At the HSE06 level, tetragonal CaAg6Si2 in #123 shows a lowest optical phonon at the zone centre (negative if imaginary) of 76.15 cm⁻¹.

At the PBEsol level, SiGeO4 in P21/c shows a calculated band gap of 2.98 eV.

According to PBEsol, cubic Np3Se4 in #220 ([001] axis strained uniaxially by +1.2%) has a calculated band gap of 0.00 eV.

At the MACE-MPA-0 (machine-learned potential) level, orthorhombic TaW2BC in #26 (remark: without LO-TO splitting) shows a highest zone-center phonon of 531 cm-1.

According to RPA@r²SCAN, rhombohedral WRuNiSi3 in #160 has a formation energy of -0.07 eV/atom.

According to r²SCAN+D3(BJ), rhombohedral TaNb2WC4 in #160 (R3m chemical order, 20% hetero-pairs) has a volume of 10.9 Å³/atom.

At the optB86b-vdW level, Ti2Ag in Cmmm (remark: doubtful: it includes the strain energy of another functional's geometry) shows an energy relative to the I4/mmm order of 164.1 meV/atom.

At the PET-MAD-S 1.6 (machine-learned potential) level, cubic YGa3 in #221 ((001) in-plane biaxial strain of -3%) shows a volume of 18.4 Å³/atom.

At the HSE06+D3 level, cinnabar-type HgO ([11-20] axis strained uniaxially by +1%) shows a lattice constant a of 3.676 Å, a lattice constant c of 8.839 Å, a density of 10.37 g/cm³, a mean distance to the nearest neighbour of 2.030 Å, a shortest distance from O to its first shell of neighbours of 2.030 Å and a longest distance from O to its first shell of neighbours of 2.031 Å. As measured, unstrained HgO (P3121) has a = 3.577, c = 8.681 Å (diffraction). As measured, unstrained HgO (trigonal, P3121) has a density of 11.14 g/cm³.

At the PET-OMat-S (machine-learned potential) level, tetragonal TaCr4Al3 in #123 shows a shear modulus (Hill average) of 78.37 GPa, a Young's modulus (Hill average) of 197.7 GPa, an elastic constant C11 of 221.0 GPa, an elastic constant C12 of 121.0 GPa, an elastic constant C13 of 86.33 GPa and an elastic constant C33 of 214.7 GPa.

At the r²SCAN+D3(BJ) level, La2GeBr2 in P-3m1 shows an electron effective mass of 0.37 m_e.

At the vdW-DF level, trigonal Mg3HfCo8 in #156 shows a density of states within about 0.4 eV of the Fermi level of 1.157 states/eV per atom, a spin polarisation near the Fermi level of -41.80 % and a largest spin moment on one atom of 1.200 μB.

At the HSE06+BSE level, monoclinic ThZrTiO6 in #8 ([100] axis strained uniaxially by +1.6%) (remark: doubtful) shows a binding energy of the lowest direct exciton of 0.918 eV, an energy of the lowest bright exciton of 4.214 eV and a refractive index at 589 nm with excitons of 2.217.

According to rev-vdW-DF2, HfZr3STe7 in P3m1 (at 6 GPa) has a volume of 25.3 Å³/atom.

According to PBEsol, cubic FePtPdCu in #216 has a formation energy of -0.11 eV/atom.

According to HSE06, Li3SbO4 in C2/m (remark: doubtful: it includes the strain energy of another functional's geometry) has a formation energy of -1.91 eV/atom.